{"compound": "Sc2FeCo3", "space_group": "R-3m", "method": "PBE", "density [g/cm³]": 6.44, "cohesive energy [eV/atom]": 5.05, "states at Fermi level [per eV per atom]": 0.87}
{"compound": "barium gadolinium niobate double perovskite", "space_group": "I4/m", "method": "HSE06", "calculated least direct gap [eV]": 4.57}
{"compound": "cesium carbonate", "space_group": "P63/mmc", "method": "r2SCAN", "energy of formation [eV per atom]": -1.87, "experimental value": "Cs2CO3 (P21/c): formation enthalpy = -1119 kJ/mol (298 K)"}
{"compound": "gamma-yttrium disilicate", "space_group": "P21/c", "method": "HSE06", "calculated band gap [eV]": 6.73}
{"compound": "Cs3CoFeO5", "space_group": "Pm", "system": "transition: Curie", "method": "r2SCAN+U fit to orders, Monte Carlo", "Curie temperature by the fit to orders [K]": 480}
{"compound": "iron phosphate", "space_group": "I-4", "method": "r2SCAN+U", "largest atomic moment [μB]": 3.86, "magnetisation [T]": 0.00, "lead of parallel spins over the best other order [meV per magnetic atom]": -15, "experimental value": "FePO4 (Pnma): ordered moment = 4.15 μB (for Fe, at 2 K, by neutron diffraction, on a powder)"}
{"compound": "MgPb5", "space_group": "I4/m", "method": "r2SCAN", "energy of formation [eV per atom]": 0.12}
{"compound": "Lu3HfIr4", "space_group": "Im-3m", "method": "PBE", "calculated band gap [eV]": 0.00}
{"compound": "LaSbTe", "space_group": "P4/nmm", "method": "PBE", "volume [Å³ per atom]": 31.5}
{"compound": "Bi2Nb3Te5", "space_group": "I-43m", "method": "r2SCAN+rVV10", "net moment [μB per atom]": 0.00}
{"compound": "ScZnSi", "space_group": "Pnma", "method": "r2SCAN", "energy of formation [eV per atom]": -0.59}
{"compound": "Li2BiO2I", "space_group": "Pmm2", "method": "r2SCAN+rVV10", "net moment [μB per atom]": 0.00}
{"compound": "thorium triselenide", "space_group": "P21/m", "method": "rev-vdW-DF2", "energy of formation [eV per atom]": -1.36}
{"compound": "MgNbCo2", "space_group": "Fm-3m", "method": "r2SCAN", "net moment [μB per atom]": 0.00}
{"compound": "Cr7Ni2Sb8", "space_group": "Cm", "method": "r2SCAN", "net moment [μB per atom]": 1.34}
{"compound": "ordered InTe0.5S0.5", "space_group": "Pm", "method": "r2SCAN+rVV10", "energy of formation [eV per atom]": -0.55}
{"compound": "ordered Na1.5Li0.5RuO3", "space_group": "C2/m", "method": "r2SCAN+rVV10", "density [g/cm³]": 4.99, "cohesive energy [eV/atom]": 4.58}
{"compound": "Cs2TlBF6", "space_group": "Fm-3m", "method": "r2SCAN", "density [g/cm³]": 5.90, "energy above competing phases [meV/atom]": 336, "cohesive energy [eV/atom]": 4.06}
{"compound": "Pd5Ag3Sn2", "space_group": "I4/m", "method": "r2SCAN", "density [g/cm³]": 10.93, "energy above competing phases [meV/atom]": 20, "cohesive energy [eV/atom]": 3.90, "states at Fermi level [per eV per atom]": 0.39}
{"compound": "Lu4N2Se3", "space_group": "C2/m", "method": "rev-vdW-DF2", "volume [Å³ per atom]": 21.3}
{"compound": "AgAlF5", "space_group": "C2/c", "method": "r2SCAN", "net moment [μB per atom]": 0.00}
{"compound": "BaGaSi", "space_group": "P-6m2", "method": "r2SCAN", "calculated band gap [eV]": 0.00}
{"compound": "Cr3CAs", "space_group": "Cmcm", "method": "r2SCAN", "density [g/cm³]": 6.41, "energy above competing phases [meV/atom]": 57, "cohesive energy [eV/atom]": 4.30, "states at Fermi level [per eV per atom]": 0.31}
{"compound": "Ba2BiIrO6", "space_group": "R-3", "method": "PBE", "volume [Å³ per atom]": 15.7}